Relaxed structures from a DFT study of interstitial Pt in GeSe2 (I-42d)

They can include metastable forms and reference structures, such as a clean host or a free molecule. Learned potentials proposed many of the starting structures, and made any amorphous part.

A periodic cell (Ge32PtSe64, charge -2), relaxed in r2SCAN+rVV10 with forces of up to 0.11 eV/Å left:
97
Lattice="0 -11.5864 -9.6418 -11.5864 0 -9.6418 11.5864 0 -9.6418" pbc="T T T"
Se -1.462 -10.087 -25.397
Ge 2.994 -9.045 -23.82
Se 1.28 -10.584 -23.113
Se -4.292 -10.135 -22.878
Se -1.439 -7.247 -22.925
Pt 4.479 -8.404 -22.052
Ge -8.652 -11.56 -21.657
Se 1.55 -7.195 -20.732
Se -1.427 -10.179 -20.454
Se 4.039 -10.159 -20.462
Se -4.321 -7.217 -20.474
Se -1.409 -4.395 -20.522
Se -7.202 -10.139 -20.442
Ge 5.831 -11.448 -19.371
Ge 5.563 -5.971 -19.389
Ge 0.076 -5.874 -19.399
Ge -5.714 -11.583 -19.285
Ge -11.57 -11.55 -19.248
Ge -5.762 -5.78 -19.244
Se -4.312 -10.098 -18.091
Se 1.426 -10.108 -18.091
Se 7.234 -10.064 -18.07
Se -1.388 -7.251 -18.133
Se 1.43 -4.39 -18.148
Se -4.323 -4.293 -18.079
Se -1.416 -1.454 -18.078
Se -10.126 -10.129 -18.031
Se -7.195 -7.215 -18.026
Se 4.202 -7.231 -17.879
Ge -0.02 -2.99 -16.904
Ge -5.801 -8.735 -16.818
Ge -0.017 -8.697 -16.844
Ge 5.743 -8.675 -16.845
Ge -11.464 -8.605 -16.769
Se -7.249 -10.275 -15.806
Se 4.423 -4.411 -15.763
Se -7.275 -4.109 -15.835
Se 1.512 -1.562 -15.796
Se -4.214 -1.401 -15.691
Se -1.505 -10.071 -15.643
Se 4.355 -10.138 -15.597
Se 1.403 -7.256 -15.609
Se 7.227 -7.255 -15.648
Se -4.387 -7.248 -15.626
Se -1.44 -4.379 -15.632
Se -9.904 -7.398 -15.429
Ge 2.991 -2.957 -14.561
Ge 8.703 -8.695 -14.481
Ge 2.899 -8.672 -14.432
Ge -2.873 -8.579 -14.358
Ge -2.903 -2.95 -14.396
Se -7.152 -6.409 -13.755
Se -4.3 -10.226 -13.353
Se 4.359 -7.228 -13.255
Se 1.529 -4.333 -13.309
Se 7.265 -4.338 -13.258
Se -10.178 -4.067 -13.266
Se 4.341 -1.504 -13.254
Se -1.411 -1.418 -13.327
Se 1.482 -10.102 -13.188
Se -4.291 -4.34 -13.181
Se -7.205 -1.394 -13.243
Se -1.542 -7.165 -13.103
Ge -8.666 -5.55 -12.18
Ge -2.834 -11.574 -12.088
Ge 8.704 -5.804 -12.075
Ge 2.714 -0.217 -12.09
Ge -2.836 -0.019 -12.068
Ge 2.936 -5.77 -12.04
Ge -2.959 -5.749 -11.555
Se -5.079 -7.567 -11.175
Se -1.014 -4.176 -11.011
Se 4.411 -4.344 -10.85
Se -4.312 -1.448 -10.886
Se 7.231 -1.363 -10.895
Se -1.439 -10.124 -10.835
Se 1.557 -7.183 -10.762
Se -10.126 -1.399 -10.823
Se 1.39 -1.607 -10.72
Se -7.422 -4.273 -10.624
Ge 0.097 -5.663 -9.633
Ge -0.002 -0.04 -9.6
Se -4.344 -4.596 -8.681
Se -7.113 -1.509 -8.471
Se 4.415 -1.33 -8.529
Se -1.323 -7.175 -8.424
Se -1.439 -1.433 -8.345
Se 1.54 -4.399 -8.227
Ge -5.673 -3.068 -7.386
Ge 5.882 -2.732 -7.293
Ge 0.048 -2.881 -7.199
Se -4.339 -1.562 -6.112
Se 1.416 -1.319 -6.056
Se -1.424 -4.34 -6.036
Ge 2.894 -2.725 -4.866
Ge -2.87 -2.916 -4.839
Se -1.42 -1.48 -3.623

A periodic cell (Ge32PtSe64, charge -1, net moment 1 μB), relaxed in r2SCAN+rVV10:
97
Lattice="0 -11.5864 -9.6418 -11.5864 0 -9.6418 11.5864 0 -9.6418" pbc="T T T"
Pt 1.708 -11.257 -26.846
Se -1.31 -10.058 -25.546
Ge 2.69 -8.775 -24.137
Se -4.276 -10.133 -22.996
Se -1.436 -7.262 -22.975
Se 1.317 -10.136 -22.747
Ge -2.904 -11.58 -21.717
Ge 2.857 -11.557 -21.662
Se -1.418 -4.431 -20.57
Se -7.264 -10.162 -20.534
Se -1.499 -10.146 -20.46
Se 1.474 -7.287 -20.53
Se -4.352 -7.249 -20.531
Se 4.335 -10.149 -20.45
Ge -0.013 -11.57 -19.277
Ge -5.778 -11.534 -19.296
Ge -5.779 -5.806 -19.29
Ge 0.026 -5.847 -19.327
Ge 0.188 -0.312 -18.96
Se -9.992 -9.292 -18.579
Se -1.548 -1.814 -18.236
Se 1.43 -10.13 -18.075
Se 7.238 -10.138 -18.086
Se -1.423 -7.257 -18.091
Se -7.245 -7.218 -18.138
Se 4.365 -7.215 -18.059
Se -4.317 -4.348 -18.108
Se -4.413 -10.107 -18.046
Se 1.432 -4.429 -18.043
Ge 5.796 -8.692 -16.882
Ge -0.141 -3.085 -16.885
Ge -5.761 -2.93 -16.886
Ge -0.002 -8.695 -16.848
Ge -5.919 -8.721 -16.729
Se -7.84 -10.38 -15.883
Se 4.351 -10.122 -15.66
Se 1.461 -7.256 -15.657
Se 7.278 -7.273 -15.706
Se -4.21 -7.214 -15.707
Se -7.239 -4.362 -15.711
Se 4.347 -4.248 -15.724
Se -4.341 -1.486 -15.659
Se -1.418 -10.121 -15.612
Se 1.204 -1.446 -15.63
Se -10.259 -7.123 -15.48
Se -1.48 -4.472 -15.525
Ge 8.782 -8.735 -14.589
Ge -8.643 -2.909 -14.477
Ge 2.959 -2.758 -14.532
Ge -2.876 -8.655 -14.432
Ge 2.9 -8.692 -14.439
Ge -2.914 -2.925 -14.44
Se -7.27 -7.426 -13.36
Se 4.345 -7.197 -13.288
Se -10.065 -4.376 -13.271
Se 7.277 -4.327 -13.276
Se 1.516 -4.212 -13.349
Se -7.221 -1.416 -13.317
Se -1.465 -1.419 -13.303
Se 4.353 -1.343 -13.259
Se 1.463 -10.125 -13.22
Se -4.362 -4.341 -13.223
Se -4.215 -10.135 -13.144
Se -1.423 -7.287 -13.147
Ge -8.641 -5.903 -12.131
Ge 8.689 -5.852 -12.116
Ge -2.893 -5.786 -12.05
Ge 2.96 -5.65 -12.136
Ge -8.713 -0.063 -12.046
Ge -2.738 -11.543 -11.886
Se 1.357 -7.014 -11.063
Se -7.258 -4.42 -10.898
Se 4.439 -4.293 -10.899
Se -1.506 -4.23 -10.923
Se -10.112 -1.585 -10.942
Se -4.375 -1.414 -10.892
Se 7.248 -1.414 -10.874
Se -4.344 -7.23 -10.85
Se 1.446 -1.437 -10.809
Se -1.18 -10.298 -10.571
Ge -0.021 -5.614 -9.715
Ge -5.781 -5.791 -9.649
Ge 5.804 -0.012 -9.636
Se -4.312 -4.351 -8.459
Se 1.465 -4.273 -8.462
Se -7.184 -1.499 -8.513
Se -1.472 -6.968 -8.448
Se 4.381 -1.457 -8.414
Se -1.436 -1.419 -8.41
Ge 0.063 -8.428 -7.367
Ge -5.711 -2.864 -7.26
Ge 0.018 -2.863 -7.221
Se -1.451 -4.281 -6.02
Se 1.474 -1.453 -6
Se -4.332 -1.41 -5.994
Ge -2.862 -2.834 -4.778
Se -1.4 -1.443 -3.545

A periodic cell (Ge32PtSe64, charge -4), relaxed in r2SCAN+rVV10:
97
Lattice="0 -11.5864 -9.6418 -11.5864 0 -9.6418 11.5864 0 -9.6418" pbc="T T T"
Se -1.56 -10.199 -25.291
Ge 2.831 -8.834 -24.16
Ge -3.014 -8.875 -23.95
Se 1.46 -10.245 -22.857
Se -1.562 -7.304 -22.892
Se -4.302 -10.394 -22.604
Se -1.222 -10.058 -20.664
Se 1.386 -7.236 -20.586
Se -1.461 -4.356 -20.565
Se 4.406 -10.077 -20.53
Se -4.361 -7.211 -20.448
Se -7.636 -10.033 -20.258
Ge -5.666 -11.582 -19.808
Ge 5.786 -11.521 -19.268
Ge 5.663 -6.017 -19.325
Ge -0.022 -5.789 -19.341
Ge -0.004 -11.342 -19.083
Se -4.401 -10.1 -18.204
Se 1.44 -4.324 -18.186
Se -10.283 -10.101 -18.096
Se -1.461 -7.181 -18.08
Se -4.363 -4.306 -18.087
Se -1.45 -1.47 -18.069
Se 7.201 -10.151 -17.963
Se 1.521 -9.831 -18.033
Se -7.241 -7.187 -18.009
Se 4.233 -7.214 -17.845
Ge -5.749 -8.716 -16.924
Ge 11.39 -8.709 -16.893
Ge 0.022 -2.92 -16.895
Ge 5.718 -8.716 -16.796
Ge 0.012 -8.519 -16.784
Se -7.28 -10.169 -15.801
Se 4.439 -4.304 -15.765
Se 1.55 -1.461 -15.809
Se -1.407 -4.355 -15.683
Se -4.226 -1.448 -15.705
Se 4.304 -10.145 -15.559
Se -10.275 -7.395 -15.619
Se -4.495 -7.167 -15.584
Se -7.187 -4.24 -15.607
Se -1.46 -9.844 -15.487
Se 7.216 -7.369 -15.542
Se 1.435 -7.102 -15.535
Ge 3.018 -2.853 -14.554
Ge 2.838 -8.657 -14.424
Ge -2.868 -2.953 -14.401
Ge -2.94 -8.419 -14.294
Se -1.278 -1.432 -13.501
Se 1.357 -10.16 -13.366
Se -4.352 -10.134 -13.376
Se -7.357 -7.285 -13.398
Se -10.14 -4.337 -13.366
Se 4.348 -7.218 -13.298
Se 7.235 -4.298 -13.27
Se 1.562 -4.235 -13.301
Se -4.302 -4.338 -13.243
Se -7.33 -1.389 -13.214
Se 4.344 -1.412 -13.221
Se -1.622 -7.074 -12.955
Ge -2.944 -11.567 -12.13
Ge -8.736 -5.804 -12.147
Ge 2.94 -5.753 -12.086
Ge 8.631 -5.789 -12.077
Ge 2.82 -11.472 -12.028
Ge -2.577 -0.184 -11.938
Ge 2.875 -0.05 -11.889
Ge -3.082 -5.698 -11.456
Se -4.868 -7.56 -11.021
Se -10.258 -1.413 -10.954
Se -1.533 -10.142 -10.866
Se 1.542 -7.266 -10.948
Se 4.374 -4.318 -10.866
Se -0.771 -4.187 -10.898
Se -7.325 -4.446 -10.836
Se 7.219 -1.386 -10.847
Se 1.362 -1.393 -10.582
Se -3.442 -1.81 -10.51
Ge 11.515 -0.008 -9.688
Ge 0.266 -5.823 -9.571
Ge 5.765 -5.77 -9.61
Pt -1.381 -2.516 -9.277
Se -7.077 -1.447 -8.663
Se -1.461 -7.192 -8.577
Se -4.33 -4.547 -8.599
Se 4.353 -1.407 -8.424
Se 1.719 -4.803 -8.044
Se -1.513 -0.563 -7.849
Ge 0.032 -3.195 -7.487
Ge -5.728 -2.933 -7.492
Ge 5.831 -2.828 -7.206
Se -4.291 -1.541 -6.191
Se 1.266 -1.541 -6.18
Se -1.386 -4.462 -5.931
Ge -2.867 -2.956 -4.933
Ge 2.833 -2.785 -4.898
Se -1.509 -1.439 -3.684

A periodic cell (Ge32PtSe64, charge -3, net moment 1 μB), relaxed in r2SCAN+rVV10:
97
Lattice="0 -11.5864 -9.6418 -11.5864 0 -9.6418 11.5864 0 -9.6418" pbc="T T T"
Pt 1.442 -11.241 -26.914
Se -1.372 -10.055 -25.595
Ge 2.622 -8.894 -24.229
Se -4.318 -10.117 -22.969
Se -1.46 -7.298 -22.98
Se 1.294 -10.138 -22.687
Ge -2.968 -11.562 -21.653
Ge -2.888 -5.899 -21.713
Se 1.519 -7.309 -20.568
Se -1.356 -4.473 -20.613
Se -7.292 -10.172 -20.431
Se -1.537 -10.139 -20.402
Se 4.255 -10.117 -20.404
Se -4.328 -7.27 -20.438
Ge -0.018 -11.572 -19.264
Ge 5.771 -11.555 -19.311
Ge 0.128 -5.829 -19.345
Ge -5.823 -5.84 -19.235
Ge -5.823 -11.531 -19.135
Ge -0.011 -0.309 -19.047
Se -1.71 -1.893 -18.429
Se -4.326 -4.314 -18.151
Se 1.439 -10.121 -18.085
Se 7.241 -10.141 -18.104
Se -1.354 -7.202 -18.107
Se 4.392 -7.227 -18.128
Se -7.215 -7.234 -18.026
Se 1.42 -4.331 -18.038
Se -4.486 -10.089 -17.912
Ge -0.262 -3.004 -16.96
Ge 5.808 -8.678 -16.91
Ge -5.754 -2.904 -16.906
Ge 0.032 -8.667 -16.848
Ge -5.916 -8.67 -16.386
Se -8.083 -10.516 -16.024
Se -3.957 -7.095 -15.864
Se 4.356 -10.092 -15.679
Se 7.257 -7.255 -15.705
Se 1.508 -7.219 -15.68
Se -7.221 -4.337 -15.713
Se -4.36 -1.458 -15.654
Se 0.912 -1.372 -15.68
Se -1.358 -10.083 -15.591
Se -1.546 -4.436 -15.584
Se 4.63 -4.438 -15.627
Se -10.33 -7.176 -15.48
Ge 3.095 -2.68 -14.786
Ge 8.745 -8.75 -14.602
Ge -2.833 -8.56 -14.484
Ge -8.624 -2.897 -14.462
Ge 2.929 -8.654 -14.437
Ge -2.924 -2.893 -14.44
Se -7.269 -7.509 -13.538
Se 1.62 -4.131 -13.488
Se -4.256 -10.082 -13.299
Se -10.028 -4.416 -13.3
Se -7.228 -1.4 -13.273
Se -1.518 -1.364 -13.269
Se 1.494 -10.106 -13.237
Se 4.358 -7.189 -13.249
Se 7.305 -4.369 -13.241
Se -4.343 -4.314 -13.195
Se 4.4 -1.361 -13.153
Se -1.366 -7.283 -13.112
Ge -8.582 -5.984 -12.223
Ge 2.97 -5.544 -12.198
Ge -2.836 -5.756 -12.069
Ge -2.818 -11.48 -11.992
Ge -8.722 -0.04 -12
Ge 2.87 -0.002 -12.039
Se 1.444 -6.953 -11.058
Se -7.239 -4.475 -10.967
Se -1.443 -4.192 -10.957
Se -10.189 -1.552 -10.983
Se -4.308 -7.234 -10.926
Se 4.499 -4.282 -10.91
Se 7.198 -1.359 -10.946
Se -4.435 -1.38 -10.819
Se 1.424 -1.439 -10.8
Se -1.259 -10.239 -10.693
Ge -5.736 -5.809 -9.707
Ge 0.009 -5.6 -9.734
Se 1.521 -9.263 -9.008
Se -4.252 -4.335 -8.604
Se -1.494 -6.916 -8.486
Se -7.217 -1.603 -8.46
Se 1.482 -4.272 -8.44
Se -1.437 -1.41 -8.368
Se 4.378 -1.432 -8.428
Ge 0.014 -8.424 -7.42
Ge -5.679 -2.984 -7.272
Ge 0.025 -2.869 -7.206
Se -4.3 -1.466 -6.057
Se -1.424 -4.302 -5.995
Se 1.468 -1.454 -5.97
Ge -2.873 -2.863 -4.786
Se -1.447 -1.428 -3.563

A periodic cell (Ge16PtSe32, charge +2), relaxed in r2SCAN+rVV10 with forces of up to 0.11 eV/Å left:
49
Lattice="-11.5864 0 0 0 -11.5864 0 -5.7932 -5.7932 9.6418" pbc="T T T"
Ge -0.103 -11.525 0.04
Ge -5.833 -5.73 0.042
Ge -5.654 -0.331 0.053
Se -10.211 -10.07 1.123
Se -7.215 -7.31 1.148
Se -4.261 -10.259 1.221
Se -1.489 -7.227 1.157
Se -10.159 -4.322 1.19
Se -1.477 -1.443 1.216
Se -4.356 -4.407 1.323
Se -7.236 -1.576 1.274
Ge -5.765 -8.689 2.395
Ge -11.622 -8.618 2.389
Ge -11.595 -2.896 2.4
Ge -5.806 -2.982 2.528
Se -7.21 -10.215 3.487
Se -10.048 -7.253 3.517
Se -10.159 -13.035 3.62
Se -12.968 -10.105 3.644
Se -4.303 -7.267 3.59
Se -13.048 -4.313 3.619
Se -4.397 -13.048 3.681
Se -7.268 -4.39 3.751
Ge -8.668 -8.788 4.69
Ge -8.724 -14.458 4.838
Ge -14.45 -14.428 4.842
Ge -14.46 -8.695 4.835
Se -10.121 -10.194 5.905
Se -7.202 -7.394 5.933
Se -4.306 -10.124 6.047
Se -13.006 -7.225 6.014
Se -10.21 -4.486 6.015
Se -7.259 -13.095 6.083
Se -12.996 -13.034 6.072
Se -4.286 -4.29 6.098
Ge -8.773 -6.149 7.146
Ge -8.647 -11.519 7.189
Ge -14.388 -5.73 7.194
Ge -14.456 -11.572 7.254
Se -7.537 -15.988 8.253
Pt -10.149 -15.598 8.433
Se -15.927 -12.997 8.44
Se -10.152 -12.891 8.412
Se -7.218 -10.101 8.417
Se -15.928 -7.064 8.442
Se -13.053 -10.095 8.466
Se -10.096 -7.634 8.465
Se -12.75 -15.984 8.608
Ge -5.803 -11.566 9.628

A periodic cell (Ge16PtSe32), relaxed in r2SCAN+rVV10 with forces of up to 0.11 eV/Å left:
49
Lattice="-11.5864 0 0 0 -11.5864 0 -5.7932 -5.7932 9.6418" pbc="T T T"
Ge -5.862 -11.585 0.033
Ge -5.861 -5.788 0.021
Se -1.51 -7.223 1.107
Se -1.371 -1.487 1.125
Se -10.13 -10.107 1.188
Se -4.462 -10.108 1.218
Se -10.139 -4.397 1.211
Se -4.393 -4.391 1.242
Se -7.264 -1.5 1.218
Se -7.327 -7.202 1.254
Ge -11.712 -8.731 2.279
Ge -5.888 -8.664 2.428
Ge -11.547 -2.906 2.402
Ge -5.816 -2.913 2.435
Se -13.214 -10.444 3.259
Se -4.342 -13.052 3.594
Se -10.135 -13.048 3.635
Se -4.359 -7.329 3.642
Se -13.028 -4.341 3.566
Se -7.271 -10.141 3.657
Se -10.202 -7.264 3.666
Se -7.244 -4.332 3.683
Ge -3.047 -9.025 4.629
Pt -12.384 -8.387 4.631
Ge -2.888 -2.912 4.788
Ge -8.693 -14.466 4.875
Ge -8.7 -8.688 4.857
Se -13.054 -13.065 6.031
Se -10.203 -10.088 6.043
Se -4.321 -4.365 5.968
Se -7.283 -12.977 6.06
Se -4.421 -10.234 6.077
Se -7.276 -7.237 6.066
Se -10.147 -4.332 6.058
Se -12.505 -6.816 6.426
Ge -14.501 -11.646 7.248
Ge -14.43 -5.76 7.204
Ge -8.769 -11.571 7.264
Ge -8.691 -5.756 7.28
Se -15.913 -7.25 8.344
Se -7.169 -15.91 8.396
Se -13.073 -10.152 8.412
Se -7.283 -10.12 8.44
Se -15.962 -13.058 8.457
Se -10.204 -13.033 8.467
Se -13.18 -15.9 8.636
Se -9.982 -7.176 8.67
Ge -5.82 -11.57 9.609
Ge -17.314 -5.801 9.573

A periodic cell (Ge16PtSe32, charge +1, net moment 1 μB), relaxed in r2SCAN+rVV10 with forces of up to 0.12 eV/Å left:
49
Lattice="-11.5864 0 0 0 -11.5864 0 -5.7932 -5.7932 9.6418" pbc="T T T"
Ge -11.603 -5.794 0.043
Ge -11.623 -11.603 0.091
Ge -5.699 -11.497 0.06
Se -4.26 -4.372 1.034
Se -7.159 -7.202 1.156
Se -1.478 -7.234 1.223
Se -10.172 -4.351 1.243
Se -10.204 -10.121 1.267
Se -4.239 -10.084 1.27
Se -1.475 -1.467 1.302
Se -7.108 -1.287 1.514
Ge -5.689 -8.591 2.392
Ge -5.742 -3.113 2.355
Ge -11.624 -8.645 2.468
Ge -11.609 -2.928 2.482
Se -7.507 -9.918 3.305
Se -4.338 -13.17 3.548
Se -10.06 -13.11 3.622
Se -7.212 -4.492 3.587
Se -13.042 -10.082 3.703
Se -10.223 -7.163 3.685
Se -4.345 -7.18 3.716
Se -13.037 -4.382 3.701
Pt -6.659 -12.15 3.885
Ge -8.608 -2.987 4.793
Ge -14.472 -14.545 4.943
Ge -14.481 -8.637 4.906
Ge -8.76 -8.588 4.88
Se -10.103 -10.204 5.962
Se -4.373 -10.115 6.029
Se -10.094 -4.382 6.02
Se -7.142 -13.112 6.094
Se -13.065 -13.016 6.065
Se -7.233 -7.286 6.119
Se -13.052 -7.216 6.148
Se -4.354 -4.358 6.158
Ge -8.654 -11.58 7.224
Ge -14.514 -11.552 7.25
Ge -8.688 -5.811 7.275
Ge -14.483 -5.779 7.376
Se -10.122 -13.08 8.318
Se -12.999 -10.126 8.397
Se -7.231 -10.145 8.445
Se -7.256 -15.964 8.487
Se -13.019 -15.899 8.546
Se -15.915 -13.004 8.491
Se -10.152 -7.231 8.489
Se -15.893 -7.237 8.596
Ge -11.532 -11.611 9.525

A periodic cell (Ge16PtSe32, charge +1, net moment 1 μB), relaxed in r2SCAN+rVV10:
49
Lattice="-11.5864 0 0 0 -11.5864 0 -5.7932 -5.7932 9.6418" pbc="T T T"
Ge -11.571 -5.76 0.035
Ge -11.573 -0.059 0.009
Ge -5.755 -5.781 0.13
Se -10.035 -10.171 1.044
Se -4.356 -10.128 1.182
Se -1.401 -7.299 1.166
Se -7.235 -7.242 1.295
Se -10.129 -4.391 1.318
Se -7.186 -1.451 1.254
Se -1.424 -1.462 1.26
Se -4.311 -4.369 1.364
Ge -11.485 -8.768 2.277
Ge -5.828 -8.766 2.431
Ge -11.552 -2.885 2.48
Ge -5.747 -2.856 2.506
Se -12.94 -10.273 3.389
Se -10.12 -7.349 3.577
Se -10.103 -13.019 3.658
Se -4.297 -13.002 3.718
Se -7.196 -10.23 3.683
Se -12.999 -4.313 3.674
Se -7.223 -4.288 3.675
Se -4.359 -7.369 3.826
Ge -14.163 -8.784 4.715
Ge -8.701 -8.797 4.809
Ge -14.419 -14.451 4.902
Ge -8.682 -14.454 4.894
Se -7.382 -7 5.75
Se -12.798 -7.278 5.916
Se -4.146 -10.081 5.969
Se -4.276 -4.367 6.05
Se -12.962 -13.011 6.11
Se -7.236 -13.035 6.123
Se -10.128 -10.141 6.113
Se -10.172 -4.274 6.103
Pt -4.988 -7.62 6.234
Ge -14.491 -6.054 7.053
Ge -14.373 -11.572 7.349
Ge -8.681 -11.588 7.315
Ge -8.743 -5.741 7.289
Se -13.075 -16.132 8.331
Se -7.141 -15.982 8.391
Se -7.206 -10.113 8.445
Se -15.901 -12.983 8.463
Se -10.033 -7.269 8.536
Se -10.111 -13.012 8.552
Se -12.968 -10.109 8.562
Se -15.883 -7.434 8.578
Ge -11.578 -5.824 9.629

A periodic cell (Ge16PtSe32, charge +1, net moment 1 μB), relaxed in r2SCAN+rVV10:
49
Lattice="-11.5864 0 0 0 -11.5864 0 -5.7932 -5.7932 9.6418" pbc="T T T"
Ge -11.562 -11.594 0.05
Ge -11.568 -5.855 0.017
Ge -5.737 -5.932 0.041
Se -4.38 -4.311 1.119
Se -4.413 -10.156 1.191
Se -10.1 -4.378 1.157
Se -1.409 -1.512 1.169
Se -10.107 -10.184 1.264
Se -1.412 -7.286 1.252
Se -7.243 -7.241 1.3
Se -7.355 -1.383 1.271
Ge -11.557 -2.965 2.381
Ge -5.831 -2.944 2.381
Ge -11.561 -8.729 2.452
Ge -5.795 -8.718 2.455
Se -4.373 -13.022 3.477
Se -13.074 -4.377 3.538
Se -10.171 -13.104 3.646
Se -13.021 -10.174 3.646
Se -4.328 -7.272 3.64
Se -7.268 -4.38 3.588
Se -7.185 -10.174 3.697
Se -10.101 -7.31 3.664
Ge -2.927 -2.88 4.684
Ge -2.927 -8.762 4.821
Ge -8.688 -2.938 4.83
Ge -8.675 -8.759 4.885
Se -13.085 -13.035 5.907
Se -4.383 -4.314 5.872
Se -7.238 -13.089 6.026
Se -10.126 -4.399 6.009
Se -10.127 -10.207 6.069
Se -4.375 -10.146 6.074
Se -13.059 -7.27 6.104
Se -7.248 -7.303 6.103
Ge -14.556 -11.692 7.185
Ge -14.466 -5.597 7.176
Ge -8.678 -11.662 7.26
Ge -8.688 -5.813 7.252
Se -12.943 -10.349 8.331
Se -15.878 -7.18 8.31
Se -13.059 -15.709 8.375
Se -15.954 -13.119 8.441
Se -7.208 -15.972 8.45
Se -10.07 -13.146 8.483
Se -7.238 -10.217 8.466
Pt -13.317 -7.789 8.535
Se -10.224 -7.194 8.481
Ge -11.733 -17.284 9.557

A periodic cell (Ge16PtSe32, charge -2), relaxed in r2SCAN+rVV10 with forces of up to 0.11 eV/Å left:
49
Lattice="-11.5864 0 0 0 -11.5864 0 -5.7932 -5.7932 9.6418" pbc="T T T"
Ge -5.681 -11.517 0.04
Ge -5.858 -5.847 0.06
Se -10.359 -10.277 0.878
Se -7.148 -1.483 1.117
Se -1.359 -7.106 1.208
Se -4.359 -4.356 1.152
Se -10.11 -4.278 1.192
Se -7.263 -7.25 1.283
Se -1.601 -1.482 1.335
Se -4.46 -9.969 1.399
Ge -11.547 -8.739 2.26
Ge -11.632 -2.88 2.395
Ge -5.767 -2.908 2.397
Ge -5.984 -8.7 2.831
Se -7.767 -10.515 3.207
Se -3.931 -7.173 3.338
Se -10.127 -13.021 3.545
Se -10.099 -7.393 3.537
Se -12.915 -10.135 3.585
Se -13.035 -4.371 3.613
Se -7.214 -4.321 3.61
Se -4.378 -13.066 3.679
Ge -8.712 -8.993 4.65
Ge -14.34 -8.605 4.727
Ge -2.913 -2.956 4.841
Ge -8.719 -2.897 4.78
Se -6.778 -7.653 5.077
Se -4.25 -10.119 5.863
Se -10.053 -4.49 5.877
Se -13.004 -13.073 5.969
Se -12.857 -7.264 6.006
Se -7.305 -13.086 6.082
Se -4.293 -4.449 6.094
Se -10.133 -10.033 6.236
Ge -14.428 -11.558 7.113
Ge -14.348 -5.888 7.239
Ge -8.709 -11.604 7.282
Pt -6.331 -6.666 7.344
Ge -8.528 -5.684 7.34
Se -15.883 -12.984 8.325
Se -13.015 -10.17 8.413
Se -7.189 -10.146 8.394
Se -15.766 -7.378 8.362
Se -10.13 -7.161 8.378
Se -13.003 -15.94 8.466
Se -10.167 -13.032 8.478
Se -8.05 -15.641 9.023
Ge -6.351 -17.263 9.497
Ge -17.276 -11.548 9.589

A periodic cell (Ge16PtSe32, charge -2), relaxed in r2SCAN+rVV10 with forces of up to 0.13 eV/Å left:
49
Lattice="-11.5864 0 0 0 -11.5864 0 -5.7932 -5.7932 9.6418" pbc="T T T"
Ge -5.709 -11.563 0.017
Ge -11.625 -5.792 0.333
Se -10.161 -10.112 0.904
Se -1.601 -1.468 0.988
Se -7.134 -1.593 1.081
Se -7.308 -7.228 1.167
Se -4.319 -4.42 1.158
Se -4.354 -10.104 1.353
Se -1.407 -7.43 1.473
Se -10.372 -4.159 1.551
Ge -5.723 -2.983 2.38
Ge -11.506 -9.014 2.485
Ge -5.836 -8.565 2.482
Ge -11.919 -2.601 2.668
Se -9.416 -12.682 2.961
Se -7.254 -10.221 3.425
Se -13.352 -4.329 3.523
Se -4.429 -13.043 3.661
Se -10.144 -7.515 3.74
Se -7.166 -4.343 3.665
Se -12.679 -10.628 3.751
Se -4.725 -7.058 3.858
Pt -11.323 -12.66 4.491
Ge -2.864 -8.596 4.453
Ge -8.442 -14.15 4.572
Ge -8.698 -9.015 4.854
Ge -3.079 -2.974 4.883
Se -10.409 -14.882 5.534
Se -13.1 -7.148 5.945
Se -4.349 -9.985 5.95
Se -7.006 -12.983 6.105
Se -10.156 -10.602 6.052
Se -13.194 -13.16 6.194
Se -7.42 -7.791 6.336
Se -4.429 -4.294 6.266
Ge -8.947 -5.822 6.755
Ge -14.613 -11.377 7.224
Ge -14.467 -5.827 7.268
Ge -8.594 -11.825 7.395
Se -7.343 -16.093 8.152
Se -12.939 -10.113 8.327
Se -15.956 -7.271 8.419
Se -13.019 -15.944 8.51
Se -10.12 -7.188 8.458
Se -10.123 -13.178 8.629
Se -15.867 -12.846 8.628
Se -7.313 -10.275 8.664
Ge -5.927 -5.8 9.48
Ge -11.617 -11.616 9.627

A periodic cell (Ge16PtSe32, charge -4), relaxed in r2SCAN+rVV10:
49
Lattice="-11.5864 0 0 0 -11.5864 0 -5.7932 -5.7932 9.6418" pbc="T T T"
Ge -11.562 -5.774 0.119
Ge -5.61 -11.848 0.573
Se -3.941 -9.635 1.008
Se -7.634 -1.979 1.018
Se -7.157 -7.267 1.106
Se -1.542 -7.343 1.106
Se -9.962 -4.196 1.063
Se -1.229 -1.432 1.132
Se -4.538 -4.513 1.167
Se -10.158 -10.139 1.282
Ge -11.732 -8.749 2.422
Ge -5.561 -8.54 2.357
Ge -6.167 -3.143 2.374
Ge -11.377 -2.827 2.404
Se -4.501 -13.185 3.291
Se -13.049 -4.315 3.27
Se -7.135 -10.018 3.415
Se -10.112 -7.265 3.375
Se -10.105 -13.102 3.832
Se -13.104 -10.036 3.807
Se -4.43 -7.185 3.889
Se -7.291 -4.436 3.95
Ge -2.962 -2.939 4.533
Ge -8.597 -8.582 4.702
Ge -14.531 -8.603 5.244
Ge -8.791 -14.59 5.339
Se -13.168 -13.079 5.787
Se -7.066 -12.777 5.863
Se -4.575 -10.431 5.856
Se -10.004 -10.09 5.863
Se -4.278 -4.371 5.859
Se -12.728 -6.829 5.976
Se -10.812 -4.881 6.01
Se -7.475 -7.069 6.093
Ge -14.673 -11.755 7.091
Ge -8.507 -11.459 7.126
Ge -14.265 -5.532 7.225
Ge -9.078 -5.827 7.63
Se -10.102 -13.003 8.094
Se -13.091 -10.288 8.118
Se -15.749 -7.15 8.2
Se -7.091 -16.045 8.29
Pt -10.819 -15.883 8.433
Se -15.93 -13.099 8.567
Se -7.266 -10.085 8.586
Se -13.342 -15.698 8.808
Se -9.972 -7.613 8.859
Ge -11.613 -11.661 9.396
Ge -17.209 -5.788 9.527
